DFT results

At the isotropic Eliashberg theory in r2SCAN level, the zirconium niobium carbide ZrNb2C3 (space group Immm, #71) shows a r2SCAN-based isotropic Migdal–Eliashberg critical temperature corrected for spin-orbit interaction where applicable of 9.2 K.
Experiment gives ScBa2SbO6 (Fm-3m) a band gap of 4.2 eV (powder, diffuse reflectance). At the G0W0 with spin-orbit coupling level, double perovskite ScBa2SbO6 shows a calculated energy band gap of 6.07 eV.
At the r2SCAN with independent particles and HSE06's gap, at 589 nm level, Tl3SbBr6 (space group P21/c) shows a birefringence Δn at 589 nm for a photon energy below the direct gap of 0.116 and a refractive index at 589 nm (for photon energies below the direct gap) of 2.50.
At the G0W0@HSE06 (with r2SCAN's spin-orbit coupling added) level, ordered Mg0.5Zn0.5O (space group Pmc2_1, #26) (start: HSE06) shows a lowest direct HSE06+G0W0 bandgap with SOC of 5.17 eV and a difference between the lowest direct and fundamental band gaps (E_dir − Eg) from G₀W₀ on top of HSE06, including SOC of 0.00 eV.
At the r²SCAN level, a (10-13)-oriented surface of tantalum nickel silicide Ta2Ni3Si (space group P6_3/mmc, #194) shows a surface energy of 2.79 J/m2.
According to PBEsol, for the best-conducting or the mean polarisation, the calcium indium nitride Ca2InN (space group Cmcm, #63) (wavelength: 633, thickness: 10) (remark: above a zero of ε1 at 0.37 eV that is too damped to count) has a lowest plasmon excitation energy (polarization-averaged or polarized along the best-conducting direction) of 10.80 eV.
At the HSE06 level, ordered Mg0.8Zn0.2O (space group C2/m, #12) shows a calculated direct gap Eg^dir of 5.76 eV.
According to Boltzmann equation in the hybrid HSE06, BeGeP2 (space group I-42d, #122) has a relative weight of the Wigner coherence term in κ_lat at 300 K (BTE with the HSE06 hybrid functional) of 0.33 %, a κL anisotropy (max/min) at 300 K from the HSE06 phonon BTE of 1.04, a lowest directional lattice thermal conductivity at 300 K from the Boltzmann transport equation with HSE06 of 69.78 W/(m K), a HSE06-BTE average phonon linewidth normalized by frequency at 300 K of 0.20 % and a κl,avg (HSE06, T = 300 K) of 70.8 W/(m K).
According to r2SCANh, the yttrium scandium oxide YSc3O6 (space group Ia-3, #206) (remark: without LO-TO splitting) has a maximum zone-center phonon frequency (no LO-TO splitting) of 661 1/cm.
At the r²SCAN level, the yttrium zirconium nickel phosphide YZrNi2P2 (space group P6_3/mmc, #194) shows a bulk modulus of 155 GPa.
According to r²SCAN, the strontium iron oxide Sr3Fe2O5 (space group Immm, #71) has a magnetization M of 0.00 μ_B/atom.
According to HSE06, Hf3SiO8 (space group P-43m, #215) has a calculated direct gap Eg^dir of 6.10 eV and a calculated energy gap including spin-orbit interaction of 6.06 eV.
According to PBE0, Ba6HfO8 (space group Fm-3m) has a magnetization M of 0.00 μ_B/atom.
At the r²SCAN level, a (111)-oriented surface of yttrium iron chromium oxide Y2FeCrO6 (space group P2_1/c, #14) shows a surface energy of 1.47 J/m2.
According to r²SCAN, the barium iridium oxide Ba2IrO5 (space group Pnma, #62) has a bulk modulus of 90 GPa.
At the r2SCAN0 level, the cesium lithium gallium fluoride Cs2LiGa3F12 (space group R-3m, #166) shows a calculated direct gap Eg^dir of 9.71 eV, a density of 4.50 g/cm³ and a formation energy with respect to competing phases of -22 meV per atom.
According to r2SCAN+rVV10, the CdHg2Te2Se (100) surface (space group Cmc2_1, #36) has a valence band maximum below the vacuum level of 5.45 eV.
At the r2SCAN+rVV10 level, RbHSeO4 (space group P212121) shows a bulk modulus of 24 GPa.
According to Boltzmann equation in r2SCAN, defect chalcopyrite Ga2ZnTe4 (space group I-4, #82) has a ratio of κL in the most conductive direction to that in the least conductive at 300 K (Boltzmann transport, r²SCAN) of 1.16, a κ_lat along the lowest-conductivity axis (T = 300 K, BTE, r²SCAN) of 5.43 W/(m K), a mean relative phonon linewidth at 300 K (r2SCAN) of 0.8 % and an average lattice thermal conductivity at 300 K from the Boltzmann transport equation with r2SCAN of 5.71 W/(m K).
According to r2SCAN+rVV10, InCuSeS (space group I2_12_12_1, #24) has an enthalpy of formation of -0.58 eV per atom.
According to optB86b-vdW, CaIrSn2 (space group Cmcm) has a mean atomic volume of 22.1 Å³ per atom.
According to r2SCAN+rVV10, the intermetallic Co4Ni3 (0001) surface (space group R-3m, #166) has a surface energy of 2.46 J/m2.
According to AMSET without the carriers' screening of phonons (r2SCAN's bands fitted to HSE06's, with spin-orbit coupling), ZnBeGe2N4 (space group Pc) (temperature: 900, bands: hse06, carriers: electrons, doping: 19) has a S (AMSET, ne = 10¹⁹ cm⁻³, T = 900 K) of -254 μV K⁻¹, a (S²σ)_max (n-type, T = 900 K, AMSET) of 4.6 μW/(cm K²), a (S²σ)_max along the best-performing axis (n-type, T = 900 K, AMSET) of 4.9 μW/(cm K²), a thermoelectric power factor (PF) anisotropy ratio, best/worst axis, with electron doping optimised for the best axis (AMSET, T = 900 K) of 1.1 and a zT_max (n-type, 900 K, assumed κ_lat) of 0.32.
In experiments on In2O3 (phase not stated), the Young's modulus is 160.03 GPa (film, 298 K, crystallised by plasma bombardment at -800 V bias, on glass, 30 nm indentation depth, nanoindentation). At the r2SCAN+U level, corundum-type In2O3 shows a shear elastic modulus of 68 GPa and a Young's modulus (Y) of 182 GPa.
At the r²SCAN level, the BaGeTeO6 (11-22) surface (space group P312, #149) shows a surface energy of 0.88 J/m2.
At the r²SCAN level, a (001)-oriented surface of lead scandium telluride PbSc2Te4 (space group P2/m, #10) shows a surface energy of 0.20 J/m2.
At the HSE06 level, CaCdO2 (space group Pmma) shows an enthalpy of formation of -1.99 eV per atom.
At the r2SCAN+U level, Zn(IO3)2 (space group P21) shows a shear elastic modulus of 20 GPa and a Young's modulus (Y) of 50 GPa.
According to r2SCANh, Ga2GeSe (space group I-42d, #122) (remark: without LO-TO splitting) has a maximum zone-center phonon frequency (no LO-TO splitting) of 301 1/cm.
At the r²SCAN level, intermetallic Sc5Al4 (space group P6_3/mcm, #193) shows a mean atomic volume of 20.4 Å³ per atom.
At the rev-vdW-DF2 level, HfSeI (space group Pmmn, #59) shows a mean atomic volume of 27.8 Å³ per atom.
At the r2SCAN+U, with HSE06's ε∞ level, double perovskite WNiSr2O6 (space group I4/m, #87) shows a highest phonon frequency at Γ with the non-analytical term correction of 853 1/cm.